Calculated properties

With DFT (PBEsol), we obtain for Hf2RuNb2N5 [R3m] (lattice parameters set to Hf2ZrNb2N5 values) (remark: doubtful) a DOS within ~0.2 eV of E_F of 0.328 states/eV per atom.
Calculations on Cs2Ag2TiTe4 [P4_2/mcm] with PET-MAD-S 1.6 (machine-learned potential) yield a lowest zone-centre optic mode frequency (negative when imaginary) of 25.30 cm-1.
With DFT (PBE), we obtain for ordered Rb0.5Li0.5H [P4/mmm] a volume of 20 A^3/atom.
With DFT-LDA, we obtain for SiS2 (silicon(IV) sulfide) [P3_221] a G_VRH of 19.26 GPa, a modulus of elasticity (Hill average) of 49.91 GPa, a single-crystal elastic constant C11 of 56.52 GPa, a single-crystal elastic constant C12 of 33.81 GPa and a single-crystal elastic constant C13 of 17.18 GPa.
With DFT (PBEsol), we obtain for a sheet of W2S3Se (remark: doubtful) an EA of 3.5 eV.
With DFT (PBE), we obtain for MgGeO2 [P4mm] (at a pressure of 6 GPa) a calculated smallest valence-to-conduction band gap at the same k-point of 1.751 eV.
With DFT (PBE), we obtain for Be3ZnO4 [Amm2] (under uniaxial strain of +2.25% in the [010] direction) (remark: without LO-TO splitting) a highest-frequency Γ mode without LO–TO splitting of 871 cm-1.
With PET-OMAD-S (machine-learned potential), we obtain for ordered Hf0.5Ti0.5Ge0.5Si1.5 [C2] (under uniaxial strain of +0.5% in the [100] direction) a volume of 15 A^3/atom.
Calculations on 1T-chromium diselenide (-1.5% biaxial strain parallel to (0001)) with r2SCAN meta-GGA yield a net magnetic moment μ of 0.8 μB/atom.
Calculations on MgSnSi2O7 [C2] with MACE-MPA-0 (machine-learned potential) yield a volume of 12 A^3/atom.
With PET-OMat-S (machine-learned potential), we obtain for PbZnSSe [P3m1] (at 2 GPa) a volume of 28 A^3/atom.
With DFT-LDA, we obtain for BeSnAs2 [R3m] a volume of 22 A^3/atom.
With DFT-LDA, we obtain for ordered HgS0.5Te0.5 [R3m] a lowest zone-centre optic mode frequency (negative when imaginary) of 18.08 cm-1.
Experiment gives Li2TiGeO5 (P4/nmm) a = 6.611, c = 4.437 Å (X-ray powder diffraction). Calculations on natisite-type Li2TiGeO5 with DFT (PBEsol) yield a unit-cell parameter a of 6.608 Å, a unit-cell parameter c of 4.420 Å, a crystallographic density D_x of 3.688 g/cm3, an avg. NN distance r_NN of 1.808 Å, a shortest bond length from Ge to its first coordination sphere of 1.756 Å and a longest Ge bond length in the first coordination shell of 1.756 Å.
With rev-vdW-DF2, we obtain for CdGeSb2Te5 [P3m1] (-1% biaxial strain parallel to (0001)) a unit-cell parameter a of 4.277 Å, a unit-cell parameter c of 17.07 Å, a crystallographic density D_x of 6.549 g/cm3, an avg. NN distance r_NN of 3.006 Å, a shortest bond length from Cd to its first coordination sphere of 3.015 Å and a longest Cd bond length in the first coordination shell of 3.028 Å.
With MACE-MPA-0 (machine-learned potential), we obtain for Sr2Pd2Mg [C2/c] a lowest zone-centre optic mode frequency (negative when imaginary) of 60.00 cm-1.
With DFT-LDA, we obtain for FeOCl-type titanium nitride bromide (+0.75% biaxial strain parallel to (001)) a hole effective mass (harmonic mean over directions) of 0.216 m_0, a strain energy of 1.485 meV/atom and a half-trace of the in-plane stress tensor (compression negative) of 1.837 GPa.
With DFT (PBEsol), we obtain for CsReN2F2 [C2/c] (under uniaxial strain of +1% in the [100] direction) a unit-cell parameter a of 9.311 Å, a b-axis length of 7.968 Å, a unit-cell parameter c of 6.509 Å, a crystallographic density D_x of 5.660 g/cm3, an avg. NN distance r_NN of 2.013 Å and a shortest bond length from N to its first coordination sphere of 1.744 Å.
Calculations on ordered HgSe0.4Te0.6 [I-4m2] with DFT (PBEsol) (remark: without LO-TO splitting) yield a highest-frequency Γ mode without LO–TO splitting of 154 cm-1.
With rev-vdW-DF2, we obtain for ordered PtS0.5SeTe0.5 [P3m1] a ΔE_f of 0.0 eV/atom.
With DFT (PBEsol), we obtain for TiV2NbO8 [Pm] (+3% uniaxial strain along [001], other dimensions held) (remark: doubtful: a control may not isolate what it is meant to, or may not be quite as described) a DOS within ~0.4 eV of E_F of 0.329 states/eV per atom, a spin polarisation of the electronic states near the Fermi level of 49.48 %, a largest on-site spin moment of 0.939 Bohr magnetons, a strain energy of 2.163 meV/atom and an applied uniaxial stress (σ > 0 for tension) of 1.626 GPa.
With DFT (PBEsol), we obtain for ordered Ge1.5Si1.5N4 [Pm] (+0.75% biaxial strain parallel to (100)) a volume of 12 A^3/atom.
Calculations on CsCl-type MgAu (+1.5% biaxial strain parallel to (111)) with EAM (force field) (remark: without LO-TO splitting) yield a highest-frequency Γ mode without LO–TO splitting of 262 cm-1.
With DFT (PBEsol), we obtain for Be4CuZn [F-43m] a calculated band gap of 0.0 eV.